{"compound": "C11b niobium disilicide", "method": "SevenNet-0 (machine-learned potential)", "volume per atom [Å³/atom]": 15.0, "experiment": "NbSi2 (P6222): volume 14.60 Å³/atom (diffraction)"}